Computed values

Task: estimate the PBE+D3(BJ) result for hexagonal Na3Sb (remark: without LO-TO splitting).
Answer: maximum zone-center phonon frequency (no LO-TO splitting) 210 cm⁻¹

Q: What does HSE give for rock-salt LiCl?
A: The calculated minimum direct band gap is 7.976 eV.
When it is measured, the band gap is 9.4 eV (rock salt, mostly low-temperature values).

Q: What does LDA give for 4H-SiC [P63mc] (+1% biaxial strain in the (11-20) plane)?
A: The average volume per atom is 10.4 Å³ per atom.
Measurements on unstrained SiC (R3m) find a volume of 10.33 Å³/atom (diffraction).

Task: estimate the GGA-PBEsol result for Mn2Cu2GeSb [Pmm2] (-1% biaxial strain in the (100) plane).
Answer: electronic DOS in a window of about ±0.2 eV centered on the Fermi energy 0.619 states/eV per atom, near-E_F spin polarization -3.85 %, largest local spin magnetic moment μ_spin 2.980 Bohr magnetons, energy relative to the unstrained structure 1.860 meV atom⁻¹ and average in-plane stress (σ_xx + σ_yy)/2 (tensile > 0) -1.878 GPa

Q: What does GGA-PBE give for Cs4ZrSnI12 [R-3m] (+1.5% biaxial strain in the (11-20) plane)?
A: The calculated energy band gap is 0.64 eV.

Task: estimate the PET-OMat-S (machine-learned potential) result for Ce3TaO6Cl3 [P63/m] (+1.6% biaxial strain in the (0001) plane).
Answer: average volume per atom 16.3 Å³ per atom
In experiments on unstrained Ce3TaO6Cl3 (P63/m), the volume is 15.49 Å³/atom (diffraction).

Q: What does GFN1-xTB (tight binding) give for Ti [Im-3m] (at 3 GPa)?
A: The average volume per atom is 17.4 Å³ per atom.
In experiments on Ti (Im-3m) at ambient pressure, the volume is 17.68 Å³/atom (298 K, diffraction).

Task: estimate the GGA-PBE result for Mn2BiCl [P3m1] (remark: doubtful: the gap is so narrow that the bands may be inverted).
Answer: hole effective mass (harmonic mean over directions) 0.485 m_0

Task: estimate the r²SCAN result for Al2NP [P3m1].
Answer: Hill-averaged shear modulus G_H 68.37 GPa, Hill Young's modulus E_H 173.0 GPa, C11 210.6 GPa, C12 76.05 GPa, C13 65.17 GPa and C33 278.0 GPa

Q: What does GGA-PBEsol give for ordered In0.5Al0.5P [P3m1]?
A: The calculated minimum direct band gap is 1.543 eV.
Experiment gives In0.5Al0.5P (alloy, F-43m) a smallest direct gap of 2.61 eV (film, 6e+17 carriers per cm³, p-type cladding layer in laser structure, photoreflectance).

Task: estimate the GGA-PBE result for R8 Si.
Answer: energy difference ΔE relative to the diamond-type (A4) structure 159.4 meV atom⁻¹

Q: What does GGA-PBE give for Ta4WTi2C7 [Cm] (-2.4% biaxial strain in the (001) plane)?
A: The energy relative to the unstrained structure is 25.86 meV atom⁻¹ and the average in-plane stress (σ_xx + σ_yy)/2 (tensile > 0) is -16.32 GPa.

Task: estimate the GGA-PBEsol result for HgB2TiO6 [R-3].
Answer: average volume per atom 10.4 Å³ per atom

Q: What does GW (G0W0@PBE) give for CsBr [Fm-3m] (on the lattice of RbBr)?
A: The calculated energy band gap is 6.86 eV.
In experiments on unstrained CsBr (Pm-3m), the band gap is 7.3 eV.

Q: What does PET-MAD-S 1.6 (machine-learned potential) give for Mo2Nb3N5 [R-3m]?
A: The average volume per atom is 10.6 Å³ per atom.

Task: estimate the GGA-PBEsol result for CsLiTa2O6 [Fm-3m].
Answer: average electron effective mass 0.39 m_0